DFT results

With WC, we obtain for SnGeSi4 (I-4m2) a volume of 22.6 Å³/atom. With PBEsol, we obtain for Zn2PBr (P-4m2) a mean electron effective mass of 0.34 m_e. Calculations on monoclinic ordered Sn0.5Ge0.5 (C2/m, #12) (at 2 GPa) with HSE12 yield a volume of 27.6 Å³/atom. Calculations on orthorhombic NbVIr2O8 (Immm, #71) with SCAN yield a density of states within about 0.4 eV of the Fermi level of 0.306 states/eV per atom, a spin polarisation near the Fermi level of 18.72 % and a largest spin moment on one atom of 1.206 μB. With r²SCAN, we obtain for monoclinic BaSiP2O8 (C2/m, #12) a formation energy of -2.83 eV/atom. With LDA, we obtain for triclinic BiSbS2Br2 (P-1, #2) a volume of 25.7 Å³/atom. With PBEsol, we obtain for monoclinic ordered Cs0.5Rb2.5AuBr2 (C2/m, #12) (remark: doubtful) a hole mass (harmonic mean over directions) of 1.360 m_e. With Stillinger-Weber (force field), we obtain for tetragonal CdZn2S3 (I-4m2, #119) (+0.75% biaxial strain in the (001) plane) a volume of 21.5 Å³/atom. With HSE06, we obtain for trigonal Ti6CN5 (P-3m1, #164) a density of states within about 0.4 eV of the Fermi level of 0.297 states/eV per atom. Calculations on trigonal Ba3FeBi2O9 (P-3m1, #164) (at 6 GPa) with OFR2 yield a net magnetic moment of 0.28 μB/atom. With r²SCAN, we obtain for tetragonal B2NAs (P-4m2, #115) (+1.6% uniaxial strain along [001]) a volume of 9.7 Å³/atom. Experimentally, NaCl (Fm-3m) has a highest zone-centre phonon of 164 cm⁻¹ (film, far-infrared transmission). Calculations on rock-salt NaCl with PBEsol (remark: without LO-TO splitting) yield a highest zone-center phonon frequency of 167 cm-1.